Computed values

DFT-PBE predicts that FeCoPtNi [Pmmm] (+1% uniaxial strain along [010]) has a near-Fermi-level density of states (DOS, window half-width ≈ 0.2 eV) of 0.677 states/eV per atom, a spin polarization near the Fermi level of -40.76 % and a maximum spin magnetic moment on a single atom of 2.893 Bohr magnetons.
RPBE predicts that MgTi2O4 [Fd-3m] (at 2.5 GPa) has a near-Fermi-level density of states (DOS, window half-width ≈ 0.4 eV) of 0.584 states/eV per atom.
optB88-vdW gives NbIrSi [Pnma] an atomic volume of 15.2 Å³ per atom. When it is measured, the volume is 14.76 Å³/atom (diffraction).
PW91 gives Hf9Zr [P-6m2] a calculated bandgap of 0.00 eV.
DFT-PBE predicts that ZrSi2O6 [C2] (+2% uniaxial strain along [100], other dimensions held) (remark: doubtful) has a hole eff. mass (directional harmonic avg.) of 2.832 mₑ.
DFT-PBE gives ordered Sn0.5Ge0.5 [P63/mmc] a total energy with respect to the R-3m structure of 86.45 meV atom⁻¹.
PET-MAD-S 1.6 (machine-learned potential) predicts that CdS [P63/mmc] (at 3 GPa) has an atomic volume of 19.8 Å³ per atom. When CdS (F-43m) at ambient pressure is measured, the volume is 24.81 Å³/atom (diffraction).
DFT-PBE predicts that CdGeNAs [P3m1] (at 2 GPa) has an atomic volume of 19.6 Å³ per atom.
AM05 predicts that InGa4P3As2 [R3m] has an average electron effective mass of 0.07 mₑ.
DFT (LDA) gives IrAs [P63/mmc] (remark: doubtful: it includes the strain energy of another functional's geometry) an enthalpy of formation of -0.08 eV/atom.
DFT-PBEsol predicts that BC8 Sn has a density of 6.278 g/cm3, an average nearest-neighbor distance ⟨dNN⟩ of 2.849 Å, a lattice parameter along the a axis of 7.950 Å and a shortest interatomic distance involving Sn of 2.849 Å. Experiment gives Sn (white tin, I41/amd) a density of 7.3 g/cm³ (293 K).
r2SCAN+rVV10 gives ordered AlSe0.75S0.25 [P3m1] (+1.6% biaxial strain in the (0001) plane) an average electron effective mass of 0.47 mₑ.
PET-OMAD-S (machine-learned potential) gives ordered HgSe0.2Te0.8 [R3m] a C44 of 9.71 GPa, a Poisson's ratio (Voigt–Reuss–Hill average) of 0.376, a polycrystalline longitudinal sound velocity of 2.693 km s⁻¹, a transverse wave speed cT in a polycrystalline solid of 1.200 km s⁻¹ and a θD from elastic constants of 125.1 K.
DFT-r2SCAN gives TlSe [Fm-3m] (remark: doubtful) a total energy with respect to the I4/mcm structure of 41.16 meV atom⁻¹.
DFT-r2SCAN predicts that rutile TiO2 [P42/mnm] (remark: doubtful: it includes the strain energy of another functional's geometry) has an enthalpy of formation of -3.32 eV/atom. Experiment gives it a formation enthalpy of -944 kJ/mol (rutile, 298 K).
PET-OMat-S (machine-learned potential) predicts that In2ScGaO6 [R3] (-1.6% uniaxial strain along [11-20]) has an atomic volume of 12.0 Å³ per atom.
PET-OMat-S (machine-learned potential) predicts that Ge2SbAuTe5 [P3m1] (+1% biaxial strain in the (0001) plane) has a ΔE vs. the undeformed cell of 0.875 meV atom⁻¹ and an average in-plane stress (tensile positive) of 0.493 GPa.
DFT-PBE predicts that alpha-quartz SiO2 [P3121] has an average electron effective mass of 0.50 mₑ. When SiO2 (amorphous) is measured, the electron mass is 0.5 m_e (film, tunnelling effective mass, thermally grown thin oxide, Fowler-Nordheim tunnelling).
DFT-PBEsol predicts that Lu3InN4 [C2/c] (remark: doubtful) has a calculated bandgap of 0.91 eV.
DFT (LDA) gives BaCuSF [P4/nmm] a wavenumber of the lowest-lying optical phonon at the Brillouin zone centre (negative if imaginary) of 57.52 1/cm, a mean high-frequency relative permittivity of 5.854 and a mean long-wavelength refractive index of 2.420.
GFN1-xTB (tight binding) predicts that ZrSe2 [P42/nmc] has an atomic volume of 23.8 Å³ per atom.
DFT-PBEsol gives TiHfCN [P4/mmm] (+0.8% uniaxial strain along [001]) a calculated bandgap of 0.00 eV.
DFT-PBE predicts that CoAl3 [P4/mmm] (+2.4% uniaxial strain along [100]) has a wavenumber of the lowest-lying optical phonon at the Brillouin zone centre (negative if imaginary) of 87.98 1/cm.
LDA (VWN) gives GaB2PAs2 [P3m1] a near-Fermi-level density of states (DOS, window half-width ≈ 0.2 eV) of 0.137 states/eV per atom.